Simulation summary

formula  space group  system  experiment  functional  remark  result
zinc-blende Si0.5Ge0.5  -  -1% strain applied along the [111] axis  -  GFN1-xTB (tight binding)  -  lowest zone-center optical phonon frequency (negative if imaginary) 333.6 cm^-1
ordered Sn0.25Ge0.75O2  C2/m  +1% strain along the [001] axis, no transverse cell relaxation  -  RPBE  -  computed minimum direct band gap 1.397 eV
LiCoF4  P21/c  -2% uniaxial strain along [100]  LiCoF4 (P21/c): ordered moment 3.62 μB (for Co, at 2 K, by neutron diffraction, on a powder)  PBE0  not the ground state  largest local magnetic moment (spin contribution) 3.170 μB
WO3  Pm-3m  -0.75% biaxial strain in the (001) plane  -  PET-OMat-S (machine-learned potential)  -  lowest zone-center optical phonon frequency (negative if imaginary) -25.51 cm^-1
In3GaP4  Pmm2  -  -  DFT-PBEsol  -  transverse acoustic velocity vT in polycrystalline form 2.786 km/s; Debye temperature from elastic constants 320.5 K
Ga2AsSb  P3m1  -  -  DFT-r2SCAN  -  elastic stiffness coefficient c44 30.86 GPa; Poisson's ratio from the Hill-averaged bulk and shear moduli 0.239; hardness (Vickers, empirical estimate) 5.672 GPa; isotropic aggregate VP 4.504 km/s; transverse acoustic velocity vT in polycrystalline form 2.638 km/s; Debye temperature from elastic constants 294.5 K
ScMn6Ge6  P6/mmm  -  ordered moment 2.12 μB (for Mn, 1.5 K, neutron powder diffraction)  DFT-PBE  -  density of states within about 0.4 eV of the Fermi energy 0.533 states/eV per atom; near-EF spin polarization 7.05 %; largest local magnetic moment (spin contribution) 2.056 μB
Hf2ZrSi3O12  P1  -  -  WC  -  computed minimum direct band gap 4.816 eV
WZrS3Se  P3m1  -  -  DFT-r2SCAN  -  density of states within about 0.2 eV of the Fermi energy 0.267 states/eV per atom
CSi3  P3m1  -  -  DFT-r2SCAN  -  density of states within about 0.2 eV of the Fermi energy 0.170 states/eV per atom; mean carrier speed at the Fermi energy 4.823 10⁵ m/s
PbCaTiZrO6  F-43m  -  -  TPSS  doubtful  effective mass of electrons 0.67 m₀
AlIn5NAs5  Pm  -  -  PBE+D3(BJ)  doubtful: it includes the strain energy of another functional's geometry  enthalpy of formation -0.06 eV atom⁻¹
InTe  P-6m2  -  -  DFT (LDA)  -  lowest zone-center optical phonon frequency (negative if imaginary) 17.77 cm^-1
YGaAlN3  Imm2  -  -  PET-MAD-S 1.6 (machine-learned potential)  without LO-TO splitting  ω_max(Γ) 657 cm^-1
AgSeVO5  Pbcm  -  -  DFT-PBEsol  -  V/N 13.2 Å³ per atom
GaAlN2  P3m1  -  -  SevenNet-0 (machine-learned potential)  -  compression modulus 190 GPa
BaCu2O2  I41/amd  -  volume 16.48 Å³/atom (diffraction)  rigid-ion Morse (force field)  doubtful: it relaxed to a cell whose proportions differ from the given one's by over 8%  V/N 16.0 Å³ per atom
Hf2N2O  C2/c  -3% biaxial strain in the (001) plane  -  DFT-r2SCAN  -  V/N 12.0 Å³ per atom
Mn5Si3-type Zr5Si3  P63/mcm  -  -  DFT (LDA)  -  density of states within about 0.4 eV of the Fermi energy 0.555 states/eV per atom
ZrNb2PdSi4  Pm  -  -  DFT-PBE  doubtful: it includes the strain energy of another functional's geometry  enthalpy of formation -0.51 eV atom⁻¹
RbMnP3O9  R3  -  -  DFT-r2SCAN  -  net magnetization 0.00 μB/atom
La2MnAlO6  P4/mmm  5 GPa  -  DFT-PBE  -  density of states within about 0.2 eV of the Fermi energy 0.181 states/eV per atom
NaCrTe2  R-3m  -  -  SevenNet-0 (machine-learned potential)  -  V/N 26.6 Å³ per atom
NaInO2  R-3m  -  -  DFT-PBE  -  V/N 12.9 Å³ per atom